Tl₃CdNa₄ (P4̄m2, no. 115) was studied in r²SCAN, where its cell volume per atom equals 25.5 Å³/atom.
Ga₆Zn₂Ba (P4/mmm, no. 123) was studied in r²SCAN, where its cell volume per atom equals 20.2 Å³/atom.
Ga₃Pd₄Ba₂Ge (P4̄m2, no. 115) was studied in r²SCAN, where its cell volume per atom equals 21.2 Å³/atom.
Within r²SCAN, Sc2NbCo2 (Immm) is found to have a cell volume per atom of 16.9 Å³/atom.
Within r²SCAN, BiAu₁₄Ag (P4/mmm, no. 123) is found to have a cell volume per atom of 18.2 Å³/atom.
Within r²SCAN, CeSbO₄Cl (C2/m, no. 12) is found to have a cell volume per atom of 17.6 Å³/atom.
Ag₂RbAsO₄ (I4̄2m, no. 121) was studied in r²SCAN, where its cell volume per atom equals 15.9 Å³/atom.
Pd8BiTe2 (Cm) was studied in r²SCAN, where its cell volume per atom equals 17.7 Å³/atom.
YbTl₂P₂S₇ (C2/m, no. 12) was studied in r²SCAN+rVV10, where its cell volume per atom equals 24.6 Å³/atom.
Within r²SCAN, MnZn3Ga (C2/c) is found to have a cell volume per atom of 14.5 Å³/atom.
SnAuYb (Imm2, no. 44) was studied in r²SCAN, where its cell volume per atom equals 23.4 Å³/atom. Experiment gives it a volume of 23.23 Å³/atom (diffraction).
Within r²SCAN+rVV10, Cs3Ag2PdBr9 (P-3m1) is found to have a cell volume per atom of 30.4 Å³/atom.